PBEsol run on A15 Nb3Ga, compare: mixture finished: volume in PBEsol = 16.79 Å³ per atom, formation energy in PBEsol = -0.208 eV per atom; vs experiment: volume = 17.21 Å³/atom (diffraction)
r2SCAN+rVV10 run on CrO(PO4) in P4/n, tetragonal, (001) surface plane finished: surface energy = 0.23 J/m2
r²SCAN run on Hf2ZrFe9 in R-3m, (11-23) surface finished: surface energy = 2.61 J/m2
r²SCAN run on SrTiN2 in P4/nmm, tetragonal finished: energy of formation = -1.62 eV/atom